orthorhombic SnSe (Pnma) / r2SCAN+rVV10 shifted to the HSE06 gap / refractive index at long wavelengths 3.84 / electronic permittivity 14.8 / refractive index at 589 nm 5.10 / birefringence at long wavelengths 0.190 / birefringence at 589 nm 0.694 / onset of direct absorption at 1 per μm 1.41 eV [experimental value: refractive index = 3.595 (extrapolated to infinite wavelength), electronic permittivity = 16 (single crystal, along c, 295 K, far-infrared reflectance)]
C6H4CdN2O4S3 (P212121) / r2SCAN+rVV10 shifted to the HSE06 gap / refractive index at long wavelengths 1.89 / electronic permittivity 3.57 / refractive index at 589 nm 1.94 / birefringence at long wavelengths 0.169 / birefringence at 589 nm 0.197 / Abbe number 23
K7Ta(SO4)6 (R-3) / r2SCAN shifted to the HSE06 gap / refractive index at long wavelengths 1.56 / electronic permittivity 2.43 / refractive index at 589 nm 1.57 / birefringence at long wavelengths 0.001 / birefringence at 589 nm 0.002 / Abbe number 49
NaHoP4O12 (P21/c) / r2SCAN shifted to the HSE06 gap / refractive index at long wavelengths 1.60 / electronic permittivity 2.56 / refractive index at 589 nm 1.61 / birefringence at long wavelengths 0.030 / birefringence at 589 nm 0.031 / Abbe number 81
Sr2Eu(PO4)2 (R-3m) / r2SCAN shifted to the HSE06 gap / refractive index at long wavelengths 1.71 / electronic permittivity 2.93 / refractive index at 589 nm 1.73 / birefringence at long wavelengths 0.002 / birefringence at 589 nm 0.000 / Abbe number 54
Lu3Ni5O12 (Ia-3d) / r2SCAN+U shifted to the HSE06 gap / refractive index at long wavelengths 2.52 / electronic permittivity 6.34 / refractive index at 589 nm 3.12 / onset of direct absorption at 1 per μm 1.86 eV / calculated onset above band gap 0.07 eV / onset of direct absorption at 10 per μm 2.09 eV
IrSbSe (P21/c) / r2SCAN shifted to the HSE06 gap / refractive index at long wavelengths 3.78 / electronic permittivity 14.3 / refractive index at 589 nm 4.78 / birefringence at long wavelengths 0.130 / birefringence at 589 nm 0.539 / onset of direct absorption at 1 per μm 1.69 eV
Rb5TlI6 (C2/m) / r2SCAN shifted to the HSE06 gap + SOC / refractive index at long wavelengths 1.80 / electronic permittivity 3.26 / refractive index at 589 nm 1.86 / birefringence at long wavelengths 0.001 / birefringence at 589 nm 0.001 / Abbe number 18
Sr3ScIrO6 (R-3c) / r2SCAN shifted to the HSE06 gap / refractive index at long wavelengths 2.08 / electronic permittivity 4.34 / refractive index at 589 nm 2.14 / birefringence at long wavelengths 0.172 / birefringence at 589 nm 0.205 / Abbe number 26
K2CuCdF6 (P4/mmm) / r2SCAN shifted to the HSE06 gap / refractive index at long wavelengths 1.47 / electronic permittivity 2.15 / refractive index at 589 nm 1.48 / birefringence at long wavelengths 0.039 / birefringence at 589 nm 0.044 / Abbe number 70
AgPdCl6 (C2/c) / r2SCAN+rVV10 shifted to the HSE06 gap / refractive index at long wavelengths 2.66 / electronic permittivity 7.06 / refractive index at 589 nm 2.76 / birefringence at long wavelengths 0.487 / birefringence at 589 nm 0.569 / onset of direct absorption at 1 per μm 1.30 eV
K2PbGeCl6 (R3) / r2SCAN shifted to the HSE06 gap + SOC / refractive index at long wavelengths 1.91 / electronic permittivity 3.65 / refractive index at 589 nm 2.00 / birefringence at long wavelengths 0.044 / birefringence at 589 nm 0.054 / Abbe number 13